First-principles data

1. Al<sub>2</sub>NP (space group R3m, #160), (11-20) face, 3.5 Å thick film: DFT-PBEsol electron affinity 3.31 eV
2. RbW2O6 (space group Fd-3m): DFT (LDA) formation energy -2.48 eV/atom
3. AgLiS (space group Cmcm, #63), (100) face, 6.8 Å thick film: DFT-PBE electron affinity 3.14 eV
4. Li<sub>3</sub>ZnSn (space group R3m, #160): SevenNet-0 (machine-learned potential) formation energy -0.33 eV/atom
5. Al3GaPAs3 (space group Pm): hybrid DFT (HSE06) computed band gap 1.96 eV
6. NbSiC<sub>2</sub> (space group R3m, #160): DFT-PBE density of states within about 0.2 eV of the Fermi level 0.462 states/eV per atom, mean Fermi velocity 3.383 10⁵ m/s
7. SmAgCu<sub>4</sub> (space group F-43m, #216): DFT-PBEsol (remark: not the ground state) largest spin moment on one atom 5.464 μB
8. chalcostibite CuSbS<sub>2</sub>, (100) face, 6.0 Å thick film: r2SCAN+rVV10 surface energy 0.61 J/m2
9. BP (space group P-6m2, #187), Vac<sub>P</sub><sup>0</sup> defect (site 1 of 2), 36-atom supercell, P-rich conditions: DFT-PBEsol (remark: doubtful: it includes the strain energy of another functional's geometry) formation energy 6.68 eV
10. HfGeSi<sub>4</sub>N<sub>8</sub> (space group I-4, #82), Si<sub>i</sub><sup>0</sup> defect, 28-site supercell, all Δμ = 0 relative to the elemental phases: DFT-PBE (remark: doubtful: it includes the strain energy of another functional's geometry) formation energy 4.03 eV
11. AlRu (space group R-3m): DFT-PBE density of states within about 0.4 eV of the Fermi level 0.755 states/eV per atom, Drude plasma energy (mean over directions) 7.689 eV, Drude plasma energy (in the basal plane) 7.690 eV, Drude plasma energy (along c) 7.687 eV, resistivity times mean free path, ρλ (mean over directions) 5.634 10⁻¹⁶ Ω m², resistivity times mean free path, ρλ (in the basal plane) 5.646 10⁻¹⁶ Ω m²
12. ordered Si<sub>0.5</sub>Ge<sub>0.25</sub>Sn<sub>0.25</sub> (space group P3m1, #156), (11-20) face, 8.2 Å layer with hydrogen surface passivation: DFT-PBE computed band gap 1.40 eV
13. CaPb<sub>3</sub>I<sub>8</sub> (space group P-3m1, #164), ultrathin sheet, 2 layers thick: PBE+D3(BJ) cleavage energy 0.20 J/m2
14. TaMnGe<sub>4</sub> (space group C2/m, #12), (100) face, 16.3 Å thick film: DFT (LDA) work function 4.89 eV
15. HfWO<sub>4</sub> (space group Cmmm, #65), (010) face, 6.9 Å thick film: DFT (LDA) density of states within about 0.2 eV of the Fermi level 0.673 states/eV per atom
16. PtAuSn<sub>8</sub> (space group C222, #21): DFT (r2SCAN) (remark: doubtful: it includes the strain energy of another functional's geometry) formation energy -0.09 eV/atom
17. As<sub>3</sub>P (space group Cm, #8): rSCAN computed band gap 0.00 eV
18. CaCd<sub>2</sub>P<sub>2</sub> (space group P-3m1, #164), (11-20) face, 8.5 Å thick film: DFT-PBE ionization energy 4.31 eV
19. Mg<sub>2</sub>MoN<sub>2</sub>Cl (space group P-6m2, #187): optB88-vdW (remark: doubtful) density of states within about 0.4 eV of the Fermi level 0.453 states/eV per atom
20. ThCo<sub>2</sub>Si<sub>2</sub> (space group I4/mmm, #139): DFT-PBEsol formation energy -0.86 eV/atom
21. Si<sub>6</sub>CGe<sub>5</sub> (space group Pmm2, #25), In<sub>Si</sub> defect (site 2 of 4), 1 of 12 replaced: DFT-PBE (remark: doubtful) net spin moment of the cell 0.001 μB, largest spin moment on one atom 0.000 μB
22. ordered Sn<sub>0.5</sub>Ge<sub>0.5</sub>Sb (space group R3m, #160): DFT-PBEsol lattice constant a 4.846 Å, lattice constant c 18.48 Å
23. NaSbTe<sub>2</sub> (space group P3m1, #156), (11-20) face, 10.4 Å thick film: HSE06@PBE (remark: doubtful: the cells may differ in a second way, such as a distortion that only some of them made, so their differences needn't come from the stated change) computed band gap 1.10 eV; vs measured: bulk NaSbTe2 (alloy, Fm-3m): band gap 0.47 eV
24. Zr<sub>2</sub>W<sub>2</sub>C<sub>3</sub> (space group R3m, #160), Fe<sub>W</sub> defect (site 1 of 2), 1 of 8 replaced: DFT-PBEsol substitution energy 1.09 eV